Calculated properties

When fluorite-type Al₂Cu (-3% biaxial strain parallel to (001)) is calculated with PBEsol+D3(BJ), the atomic volume is 15 A^3/atom. Experimentally, unstrained Al2Cu (I4/mcm) has a volume of 14.96 Å³/atom (diffraction).